Calculated properties

Calculations on InVO4 [Cmcm] with PET-OMat-S (machine-learned potential) yield a lowest q = 0 optical phonon frequency ν_opt (minus sign if imaginary) of 100.1 1/cm.

With DFT (PBEsol), we obtain for orthorhombic Fe4Co2Al3Si3 [Imm2, no. 44] a heat of formation of -0.6 eV/atom.

With DFT (PBEsol), we obtain for tetragonal HfTi2Ga [P4/mmm, no. 123] a room-temperature resistivity of 38 uOhm cm.

With EV93, we obtain for CdMg2S2O [Cm] an average electron effective mass of 0.30 m_0.

With HSE06+D3, we obtain for PdSe2Br6 [P-1] (at 3 GPa) (remark: doubtful: it relaxed to a cell whose proportions differ from the given one's by over 8%) a calculated band-gap energy of 2.1 eV.

Calculations on rhombohedral Ga2Al2AsSb3 [R3m, no. 160] with PET-OMat-S (machine-learned potential) (remark: without LO-TO splitting) yield an ω_max(Γ) of 347 1/cm.

With hybrid DFT (HSE06), we obtain for orthorhombic Mg2GaPN4 [Pmn21, no. 31] (+1.6% biaxial strain parallel to (001), zero out-of-plane strain) a calculated band-gap energy of 3.8 eV.

Calculations on monoclinic CaV2O6 [C2/m, no. 12] (under uniaxial strain of -1% in the [001] direction) with DFT (PBEsol) yield a total (electronic + ionic) dielectric constant of 11. Experiment gives unstrained CaV2O6 (C2/m) a static permittivity of 10.2 (powder, microwave dielectric measurement).